r2SCAN+U+rVV10 predicts that MnNbI<sub>6</sub> (C2) has a V/N of 37 Å3/atom.
r2SCAN gives Ga<sub>3</sub>O<sub>3</sub>(PO<sub>4</sub>) (R3m) a V/N of 11 Å3/atom. Experiment gives it a volume of 11.06 Å³/atom (293 K, diffraction).
PBE predicts that MgInBr3 (Pnma) has a V/N of 31 Å3/atom. In the lab, it shows a volume of 28.69 Å³/atom (diffraction).
r2SCAN predicts that elpasolite-type (NH<sub>4</sub>)<sub>2</sub>NaCrF<sub>6</sub> has a V/N of 8 Å3/atom.
r2SCAN gives LiGaAs2O7 (C2) a V/N of 11 Å3/atom.
vdW-DF3-opt2 predicts that Rb<sub>2</sub>O (rubidium(I) oxide) (R-3m) has a V/N of 28 Å3/atom. Experimentally, Rb2O (Fm-3m) has a volume of 25.52 Å³/atom (diffraction).
r2SCAN predicts that Th<sub>3</sub>Fe<sub>4</sub>Si<sub>4</sub> (I4/mmm) has a V/N of 18 Å3/atom.
r2SCAN+U predicts that KLuTi<sub>2</sub>O<sub>6</sub> (Pmc2<sub>1</sub>) has a V/N of 11 Å3/atom.
r2SCAN+U predicts that CoFeF<sub>6</sub> (P-1) has a V/N of 14 Å3/atom.
r2SCAN+rVV10 gives Rb2RaBr4 (I-42d) a V/N of 36 Å3/atom.
HSE06 predicts that Ag2MnO2 (C2/m) has a V/N of 13 Å3/atom.
HSE06 predicts that Tl<sub>2</sub>SrO<sub>4</sub> (Pnma) has a V/N of 14 Å3/atom. Experiment gives it a volume of 14.30 Å³/atom (diffraction).
r2SCAN predicts that ScTi<sub>2</sub>Rh<sub>4</sub>Sb (P4/mmm) has a V/N of 16 Å3/atom.
r2SCAN+U+rVV10 gives YMn3O6 (C2/m, #12) a V/N of 12 Å3/atom.
r2SCAN+rVV10 predicts that Rb<sub>2</sub>Pb<sub>2</sub>O<sub>3</sub> (I2<sub>1</sub>3) has a V/N of 23 Å3/atom.
r2SCAN predicts that Pb<sub>2</sub>SnF<sub>6</sub> (Pm) has a V/N of 17 Å3/atom.
r2SCAN+rVV10 predicts that HfSeS (P-3m1) has a V/N of 24 Å3/atom.
r2SCAN+rVV10 predicts that LiYSiSe<sub>4</sub> (Pnma) has a V/N of 25 Å3/atom.
HSE06 predicts that YCuSe2 (C2/m) has a V/N of 24 Å3/atom.
PBE gives CaMgZn (Pnma) a V/N of 25 Å3/atom.
r2SCAN+rVV10 predicts that Cs<sub>2</sub>Cd<sub>3</sub>Te<sub>4</sub> (P4<sub>2</sub>/nnm) has a V/N of 37 Å3/atom. As measured, Cs2Cd3Te4 (Ibam) has a volume of 37.08 Å³/atom (diffraction).
r2SCAN gives Ti<sub>2</sub>MoCu<sub>2</sub> (I4/mmm) a V/N of 14 Å3/atom.
r2SCAN+D3 gives ZrSe<sub>3</sub> (zirconium triselenide) (P2<sub>1</sub>/m) a V/N of 24 Å3/atom. As measured, it has a volume of 23.89 Å³/atom (diffraction).
r2SCAN+rVV10 predicts that Hg<sub>5</sub>O<sub>3</sub>BrF (P-1) has a V/N of 19 Å3/atom.
r2SCAN gives YScPd (Pnma) a V/N of 23 Å3/atom.
r2SCAN+rVV10 predicts that KNi2AlO6 (P1) has a V/N of 13 Å3/atom.
r2SCAN+U predicts that Mn3O4(OH)2 (C2) has a V/N of 9 Å3/atom.
PBE predicts that Na<sub>2</sub>LiPt<sub>3</sub> (P6<sub>3</sub>/mmc) has a V/N of 18 Å3/atom.
PBE predicts that Ca<sub>2</sub>AuSb (Fm-3m) has a V/N of 27 Å3/atom.
r2SCAN+U gives Ca2CrOsO6 (R-3) a V/N of 11 Å3/atom.
HSE06 gives NaYBe<sub>2</sub>F<sub>8</sub> (I-4m2) a V/N of 12 Å3/atom.
r2SCAN gives ScTiNiB<sub>6</sub> (Pmma) a V/N of 9 Å3/atom.